Calculated properties

[DFT-PBE] KLiSe (P4/nmm), -0.8% uniaxial strain along [100]: volume = 24.9 Å³/atom; vs experiment: unstrained KLiSe (P4/nmm): volume 24.62 Å³/atom (diffraction)
[r²SCAN+rVV10] NaLaW2O8 (I-4), +3% uniaxial strain along [001]: hole effective mass (harmonic mean over directions) = 2.528 m₀
[PET-MAD-S 1.6 (machine-learned potential)] HfLiGe (I4/mmm): c44 = 54.15 GPa, polycrystalline Poisson's ratio ν (Hill average) = 0.203, longitudinal acoustic velocity (polycrystalline average) = 4.426 km s⁻¹, polycrystalline transverse sound velocity = 2.701 km s⁻¹, Debye temperature from elastic constants = 343.7 K
[DFT (r2SCAN)] SrPbTi2O6 (P4/mmm), at 9 GPa (remark: doubtful): electron effective mass = 0.64 m₀